Computed values

* Hf2GeO6 (space group No. 15): r2SCAN meta-GGA volume 10.8 Å^3/atom
* RbCuSiTe2Se (space group No. 20): r2SCAN+rVV10 volume 30.1 Å^3/atom
* Ta4AgSe2 (space group P-4m2): r2SCAN+rVV10 volume 19.4 Å^3/atom
* LaRhPdP (space group No. 63): r2SCAN meta-GGA volume 18.9 Å^3/atom
* ZrHgCd (space group No. 62): r2SCAN meta-GGA volume 21.2 Å^3/atom
* MgSeO3·3H2O (space group No. 198): DFT (PBEsol) volume 9.9 Å^3/atom
* Sr3Ru4O16 (space group P-4): r2SCAN+U volume 15.4 Å^3/atom
* RhCu3H (space group No. 156): r2SCAN meta-GGA volume 10.3 Å^3/atom
* CuMg2O3 (space group No. 71): r2SCAN+U+rVV10 volume 9.3 Å^3/atom
* Hf2Sb (space group No. 139): r2SCAN meta-GGA volume 21.9 Å^3/atom
* Ba2Sr3V3O13 (space group No. 2): r2SCAN+U volume 16.0 Å^3/atom
* KZr4N5 (space group No. 166): r2SCAN meta-GGA volume 13.3 Å^3/atom
* Ca2TiO3 (space group No. 194): r2SCAN meta-GGA volume 12.0 Å^3/atom
* MgNiSiO4 (space group No. 74): HSE06 hybrid DFT volume 9.3 Å^3/atom
* Ba2Bi2O5 (space group P-3): r2SCAN meta-GGA volume 29.7 Å^3/atom
* Hf5Ru8In5 (space group C2/m): r2SCAN meta-GGA volume 17.9 Å^3/atom
* Sm2RhCu (space group No. 11): r2SCAN meta-GGA volume 22.3 Å^3/atom
* Bi3Se4 (space group No. 166): rev-vdW-DF2 volume 29.1 Å^3/atom [measured: volume = 29.67 Å³/atom (diffraction)]
* Li8Sr8Mg2Ga8Al13SiN31 (space group No. 1): r2SCAN meta-GGA volume 12.0 Å^3/atom
* Al7TiMo8O24 (space group Pm): r2SCAN+U volume 12.1 Å^3/atom
* Ac2Zr2O7 (space group No. 4): HSE06 hybrid DFT volume 15.1 Å^3/atom
* Rh2Ir2Si3Sb (space group No. 14): r2SCAN meta-GGA volume 15.1 Å^3/atom
* Rb6K12Tm5AgV12O48 (space group No. 12): r2SCAN meta-GGA volume 16.3 Å^3/atom
* CoAu7Bi4Sb12 (space group No. 148): r2SCAN meta-GGA volume 25.4 Å^3/atom
* Mg2BeAsBrCl2 (space group No. 164): r2SCAN meta-GGA volume 21.7 Å^3/atom
* Cs5LaBi4Te10 (space group No. 63): r2SCAN+rVV10 volume 40.8 Å^3/atom
* Cu2O (space group No. 67): r2SCAN+U+rVV10 volume 12.9 Å^3/atom [measured: Cu2O (Pn-3m): volume = 12.96 Å³/atom (diffraction)]
* Ba3Pd2Te (space group No. 59): r2SCAN+rVV10 volume 34.9 Å^3/atom
* CuScHf2N4 (space group P63/mmc): r2SCAN meta-GGA volume 12.5 Å^3/atom
* Ba7ZnFe8As16O44 (space group No. 6): r2SCAN+U volume 16.1 Å^3/atom
* CsScAu2Sb2 (space group P63/mmc): r2SCAN meta-GGA volume 29.2 Å^3/atom
* Ce7Ni2O16 (space group No. 141): r2SCAN+U volume 12.9 Å^3/atom